Calculated properties

PBEsol predicts that the (001) Ba2TaO4 surface [I4/mmm] (t_film = 13.3 Å) has an electronic density of states near the Fermi level (within about 0.2 eV) of 0.369 states/eV per atom. HISS predicts that a (010) slab of germanium(IV) sulfide (GeS2) [Fdd2] (t_film = 15.0 Å) has an E_vac − E_CBM of 4.17 eV. r2SCAN predicts that the (100) ZrVSe4 surface [P21] (t_film = 11.1 Å) (remark: doubtful: it includes the strain energy of another functional's geometry) has a surface energy per unit area of -0.02 J/m^2. r2SCAN predicts that LiW15 [Cmmm] (middle pair) has a shortest Li–Li distance of 4.462 angstrom. r2SCAN+D3(BJ)-ATM gives the (10-10) surface of BaRh2In [P63/mmc] (12.0 Å film) an electronic density of states near the Fermi level (within about 0.2 eV) of 0.577 states/eV per atom. In the lab, NiFe (P4/mmm) shows a volume of 11.49 Å³/atom (diffraction). CHGNet 0.3.0 (machine-learned potential) gives L10 NiFe [P4/mmm] a volume per atom of 11.2 A^3/atom. r2SCAN predicts that a Bi substitutional on Nb in Cs2NbBr2I4 [I4/mmm] (1 of 4 replaced) has an electronic density of states near the Fermi level (within about 0.4 eV) of 0.594 states/eV per atom. LDA gives Pd8SbSe2 [C2/m] an electronic density of states near the Fermi level (within about 0.4 eV) of 0.547 states/eV per atom. r2SCAN predicts that the (100) NiSnSb surface [Pmn21] (t_film = 10.3 Å) has an electronic density of states near the Fermi level (within about 0.2 eV) of 0.523 states/eV per atom. r2SCANh gives aluminum tetraoxycarbide (Al4CO4) [Cmc21] a calculated widest gap in the density of states around E_F of 5.050 eV and a calculated HOMO-LUMO gap of 5.050 eV. r2SCAN+D3(BJ) gives WMo2VS8 [P3m1] an electronic density of states near the Fermi level (within about 0.4 eV) of 0.103 states/eV per atom, an electron spin polarization in an energy window around E_F of -49.54 % and a maximum site-projected spin moment of 0.947 Bohr magnetons. PBEsol gives an Al substitutional on Ti in ilmenite-type nickel(II) titanate (1 of 8 replaced) (remark: not the ground state) a total spin moment m_s of the cell of 15 Bohr magnetons and a maximum site-projected spin moment of 1.467 Bohr magnetons.